Calculated properties

| Crystal | Space group | Case | Theory | Remark | Result | measured |
|---|---|---|---|---|---|---|
| chromium antimony trisulfide | #62 | - | DFT (r2SCAN) | - | calculated largest eigenvalue gap in the neighborhood of the Fermi level 1.137 eV; calculated energy gap between occupied and unoccupied states 1.137 eV | band gap = 0.9 eV (resistivity against temperature) |
| YbRu2Si2 | I4/mmm | (100) surface, 8.3 Å film | r²SCAN+rVV10 | - | density of states within about 0.2 eV of the Fermi energy 0.452 states/eV per atom | - |
| (110)-oriented Ca4Mg5Sc surface | #123 | 5.4 Å thick | DFT-LDA | - | density of states within about 0.2 eV of the Fermi energy 0.977 states/eV per atom | - |
| (0001)-oriented Y2Pt6P surface | #166 | 22.7 Å thick | DFT (r2SCAN) | - | E_surf 1.0 J/m2 | - |
| CoRh3Ni4Cu6 | #6 | - | BEEF-vdW | doubtful: it includes the strain energy of another functional's geometry | E_form 0.1 eV atom⁻¹ | - |
| (100)-oriented ordered Sn0.8Ge0.2Te surface | #79 | 14.7 Å thick | DFT-LDA | - | EA 4.1 eV | - |
| fct CoPt | - | substitutional titanium impurity at the platinum site, 1-in-16 replacement | r²SCAN+rVV10 | doubtful | density of states within about 0.4 eV of the Fermi energy 0.837 states/eV per atom; near-EF spin polarization -62.46 %; total spin moment ms of the cell 36.05 Bohr magnetons; maximum local spin moment 2.128 Bohr magnetons | - |
| (101)-oriented Pt3Ga surface | #140 | 11.2 Å thick | rev-vdW-DF2 | doubtful: it includes the strain energy of another functional's geometry | E_surf 1.8 J/m2 | - |
| ordered W0.5Mo0.5S1.25Te0.75 | #6 | - | r²SCAN0 | - | calculated largest eigenvalue gap in the neighborhood of the Fermi level 1.793 eV; calculated energy gap between occupied and unoccupied states 1.793 eV | - |
| YHBrI | #164 | two-dimensional crystal, N = 2 layers | rVV10 | - | ionisation energy 6.3 eV | - |
| (100)-oriented Sc2Ru3Al surface | #65 | 10.8 Å thick | DFT-LDA | - | density of states within about 0.2 eV of the Fermi energy 0.986 states/eV per atom | - |
| In2Al2PAs3 | Amm2 | Se substituting for As (site 1 of 2), 1 in 12 | hybrid DFT (HSE06) | doubtful: it includes the strain energy of another functional's geometry | substitutional energy 0.7 eV | - |
| ordered Sn0.2Ge0.6Si0.2 | #8 | substitutional arsenic impurity at the germanium site (site 4 of 6), 1-in-18 replacement | hybrid DFT (HSE06) | - | calculated largest eigenvalue gap in the neighborhood of the Fermi level 0.451 eV; calculated energy gap between occupied and unoccupied states 0.000 eV | - |
| (100)-oriented CaRhSb2 surface | #129 | 8.6 Å thick | DFT (r2SCAN) | - | E_surf 0.6 J/m2 | - |
| (11-20)-oriented Ru2RhCoAl4 surface | #160 | 4.2 Å thick | DFT (r2SCAN) | - | magnetic moment per atom 0.3 μB/atom | - |
| Mn3Co | #194 | - | DFT (r2SCAN) | - | calculated band-gap energy 0.0 eV | - |
| Nb13Rh3 | #38 | neutral niobium vacancy defect (site 5 of 7), 32-site supercell | DFT (r2SCAN) | - | mean outward displacement of first-shell atoms from the defect site -0.049 Å; maximum host-atom displacement 0.100 Å | - |
| Hf3ZrBi2P2 | P3m1 | Sc substituting for Zr, 1 in 4 | DFT (PBEsol) | - | density of states within about 0.4 eV of the Fermi energy 0.393 states/eV per atom | - |
| magnesium nitride | #194 | - | TASK | - | calculated minimum direct band gap 2.854 eV | Mg3N2 (Ia-3): band gap = 2.8 eV |
| (101)-oriented MgMo4Ir5 surface | #123 | 11.0 Å thick | r²SCAN+rVV10 | - | vacuum work function 4.4 eV | - |
| Ru3Ir2NiAl2 | P4/mmm | (110) surface, 7.7 Å film | optB88-vdW | - | density of states within about 0.2 eV of the Fermi energy 1.061 states/eV per atom | - |
| ordered Ta0.625Nb0.375W | #35 | substitutional hafnium impurity at the tantalum site (site 5 of 5), dopant: Hf, 20% | HSE12s+SOC | - | density of states within about 0.4 eV of the Fermi energy 0.738 states/eV per atom | - |
| YbCuSb2 | #129 | - | r²SCAN-L | - | density of states within about 0.2 eV of the Fermi energy 0.325 states/eV per atom | - |
| CaPS3 | - | substitutional selenium impurity at the phosphorus site in a sheet, 1-in-6 replacement | hybrid DFT (HSE06) | doubtful: the cell's symmetry or starting geometry may have kept it from a lower structure | calculated largest eigenvalue gap in the neighborhood of the Fermi level 1.115 eV; calculated energy gap between occupied and unoccupied states 1.115 eV; maximum local spin moment 0.160 Bohr magnetons | - |